DFT results

compound & space group & theory & remark & ω$_{max}$(Γ) [cm^-1] & experiment \\
\hline
ZnMoO4 & I41/a & PET-MAD-S 1.6 (machine-learned potential) & without LO-TO splitting & 863 & ZnMoO4 (P2/c): highest zone-centre phonon = 878 cm⁻¹ (powder, FT-Raman) \\
Nb2RuAg3 & P63/mmc & PBEsol & without LO-TO splitting & 354 & - \\
CoGaGe & P4/nmm & MACE-MPA-0 (machine-learned potential) & without LO-TO splitting & 238 & - \\
CsScSe$_{2}$ & C2/c & PBEsol & without LO-TO splitting & 365 & - \\